Simulation summary

When a sheet of Al2SeS (on the lattice of Ga2SeS) is calculated with WC (remark: doubtful), the E_vac − E_VBM is 6.02 eV. Experimentally, SnO2 (P42/mnm) has a bulk modulus of 212.3 GPa (adiabatic). We ran DFT-LDA on fluorite-type tin(IV) oxide and found that its incompressibility is 226 GPa. We ran PBE+D3(BJ) on orthorhombic Mo2S3Se [Imm2, no. 44] (ε_biax = -1.5% in the (001) plane) and found that its calculated lowest direct band-gap energy E_dir is 1.196 eV. In the lab, Mn2CaGe2 (I4/mmm) shows a volume of 18.92 Å³/atom (diffraction). We ran MACE-MPA-0 (machine-learned potential) on tetragonal Mn2CaGe2 [I4/mmm, no. 139] and found that its cell volume per atom is 17.5 Å3/atom. When orthorhombic NbTa2CN2 [Amm2, no. 38] is calculated with DFT-LDA, the electronic density of states near the Fermi level (within about 0.2 eV) is 0.230 states/eV per atom. When rhombohedral SnGeTe2 [R-3m, no. 166] (+3.6% (0001) biaxial strain, out-of-plane dimension fixed) is calculated with DFT-LDA, the lowest optical-branch frequency at the BZ center (negative for an imaginary mode) is -77.59 cm-1. When hexagonal Cu3O2Se [P-6m2, no. 187] is calculated with PBE+D3 (remark: doubtful), the electronic density of states near the Fermi level (within about 0.4 eV) is 0.525 states/eV per atom. When TiAgCoAl [Pmmm] (on the lattice of TiRhCoAl) is calculated with DFT (PBEsol), the net spin moment is 0.00 μB/atom.